According to DFT (r2SCAN), Mo2Co3Ni (P-6m2, hexagonal) has a net moment of 0.8 μB/atom.

According to hybrid DFT (HSE06), MnMg3Se4 (P-42m, tetragonal) has a net moment of 0.0 μB/atom.

At the DFT (PBEsol) level, D03 triiron silicide (ε_[110] = -2.4%, uniaxial) shows a net moment of 1.2 μB/atom. Experiment gives unstrained Fe3Si (Fm-3m) a saturation moment per atom of 1.2 μB (saturation magnetization).

According to revTPSS, Co2NiAl (P4/mmm) (at 6 GPa) has a net moment of 0.7 μB/atom.

At the mBEEF level, LiFe2Si (Fm-3m) shows a net moment of 0.6 μB/atom.

According to mBEEF, Cu3Au-type Mn3Ge ((001)-plane biaxial strain: +1%) (remark: doubtful: the cells may be in different spin or electronic states, so their differences needn't come from the stated change) has a net moment of 1.8 μB/atom. When unstrained Mn3Ge (D0_22, I4/mmm) is measured, the saturation moment per atom is 0.23 μB (298 K, composition Mn3.4Ge).

At the DFT (r2SCAN) level, Mn2CoIn (F-43m, cubic) ((111)-plane biaxial strain: -0.5%) (remark: not the ground state) shows a net moment of 2.1 μB/atom. In the lab, unstrained Mn2CoIn (F-43m) shows a saturation moment per atom of 0.475 μB (polycrystal, 5 K, SQUID).

At the HSE12s level, ErOF (P4/nmm) shows a net moment of 1.0 μB/atom.

At the HSE12s level, VInSbF6 (P3, trigonal) ((0001)-plane biaxial strain: -1%) shows a net moment of 0.3 μB/atom.

According to BLYP, HfCo2Ag (P4/mmm, tetragonal) has a net moment of 0.2 μB/atom.

According to DFT (PBEsol), SrCu3O4 (Cmmm) has a net moment of 0.0 μB/atom.

According to r2SCAN+rVV10, titanium trifluoride (Pm-3m, cubic) has a net moment of 0.2 μB/atom.

At the DFT (r2SCAN) level, TiAlO3 (R-3) (+0.5% biaxial strain in the (0001) plane) shows a net moment of 0.2 μB/atom.

According to vdW-DF-C09, Ni10SnGe (C2/m, monoclinic) has a net moment of 0.1 μB/atom.

According to hybrid DFT (HSE06), MnAg2SnTe4 (I-42m, tetragonal) has a net moment of 0.6 μB/atom.

According to r2SCAN+rVV10, CuAl2-type iron digermanide (ε_[001] = -0.8%, uniaxial) has a net moment of 0.6 μB/atom.